r2SCAN predicts that CdAsP (space group C2) has a mean atomic volume of 21.5 Å³/atom. r2SCAN gives Zr3TiCo4Ge4 (space group Pm) (+1.6% uniaxial strain along [100]) a mean atomic volume of 15.0 Å³/atom. BEEF-vdW gives Ga (space group R$\bar{3}$m) a mean atomic volume of 23.5 Å³/atom. Experiment gives Ga (Cmcm) a volume of 18.68 Å³/atom (257 K, diffraction). r2SCAN gives Sc$_{2}$MgSe$_{4}$ (space group I$\bar{4}$) a mean atomic volume of 29.7 Å³/atom.